According to r2SCAN meta-GGA, SmCuAl (space group #189) has a volume of 19.8 Å³ per atom. At the r2SCAN+rVV10 level, alpha-C2H2O4 shows a volume of 9.0 Å³ per atom. At the r2SCAN+rVV10 level, FrCuHfSe3 (space group P21/m) shows a volume of 27.7 Å³ per atom. According to r2SCAN meta-GGA, TiNb2Ru5B2 (space group #127) has a volume of 13.0 Å³ per atom. At the r2SCAN meta-GGA level, La2Pt3Zn2 (space group #63) shows a volume of 21.0 Å³ per atom. At the r2SCAN+rVV10 level, Nb2CSeS (space group P3m1) shows a volume of 16.7 Å³ per atom. According to r2SCAN meta-GGA, Sc2Al (space group #194) has a volume of 21.3 Å³ per atom. According to r2SCAN meta-GGA, BaPt4Si4 (space group #87) has a volume of 18.5 Å³ per atom. At the r2SCAN+rVV10 level, C16H8I2N2O2 (space group #14) shows a volume of 11.7 Å³ per atom. Experiment gives it a volume of 12.25 Å³/atom (273 K, diffraction). At the r2SCAN meta-GGA level, Ti2VGa (space group #123) shows a volume of 15.6 Å³ per atom. According to r2SCAN+rVV10, K2CaMgBr6 (space group P21/c) has a volume of 30.3 Å³ per atom. At the r2SCAN meta-GGA level, cubic GdNiSb shows a volume of 21.6 Å³ per atom. At the r2SCAN+rVV10 level, Np2BrCl8 (space group #12) shows a volume of 32.2 Å³ per atom. According to r2SCAN meta-GGA, CaHfTiIr2 (space group I-4m2) has a volume of 20.7 Å³ per atom. According to r2SCAN+rVV10, CoPt2Te6 (space group #162) has a volume of 24.1 Å³ per atom. According to r2SCAN meta-GGA, NbVB4 (space group Immm) has a volume of 8.6 Å³ per atom. According to r2SCAN+rVV10, Ba8Pt3Ag (space group #166) has a volume of 45.2 Å³ per atom. At the r2SCAN meta-GGA level, Sr2Pd2Ga3 (space group #12) shows a volume of 23.8 Å³ per atom. According to r2SCAN meta-GGA, MgCd3O4 (space group Pmmm) has a volume of 12.2 Å³ per atom. According to r2SCAN meta-GGA, TiW3 (space group #71) has a volume of 15.8 Å³ per atom. According to r2SCAN+rVV10, Ca3BiP (space group #221) has a volume of 31.2 Å³ per atom. According to r2SCAN meta-GGA, Pt4Zn5Ga2 (space group P2/m) has a volume of 16.1 Å³ per atom. According to r2SCAN meta-GGA, KBS4O14 (space group #9) has a volume of 14.6 Å³ per atom. At the r2SCAN meta-GGA level, PaFeNiH6 (space group #187) shows a volume of 7.5 Å³ per atom.